DFT results

Q: What does PBE+U give for orthorhombic EuIn4Pd [Cmcm]?
A: The lattice constant a is 4.651 Å, the lattice constant b is 17.34 Å and the lattice constant c is 7.460 Å.
In the lab, EuIn4Pd (Cmcm) shows a = 4.548 Å (X-ray diffraction, on the paper's own axes).

Task: estimate the PBEsol result for orthorhombic ordered Si0.5Ge0.5 [Imm2].
Answer: lattice constant a 3.917 Å, lattice constant b 6.773 Å, lattice constant c 6.781 Å, density 3.719 g/cm³, mean distance to the nearest neighbour 2.377 Å and shortest distance from Si to its first shell of neighbours 2.367 Å

Task: estimate the PBEsol result for monoclinic IrNa2O3 [C2/m].
Answer: lattice constant a 5.476 Å, lattice constant b 9.457 Å, lattice constant c 5.565 Å, density 7.000 g/cm³, mean distance to the nearest neighbour 2.118 Å and β of the conventional cell 109.5 °
When it is measured, a = 5.427, b = 9.395, c = 5.614 Å (monoclinic honeycomb, single crystal, x-ray diffraction, on the paper's own axes).

Q: What does PBEsol give for trigonal ordered In0.5Al0.5P [P3m1]?
A: The lattice constant a is 3.999 Å, the lattice constant c is 6.586 Å, the density is 3.709 g/cm³, the mean distance to the nearest neighbour is 2.412 Å, the shortest distance from Al to its first shell of neighbours is 2.366 Å and the longest distance from Al to its first shell of neighbours is 2.418 Å.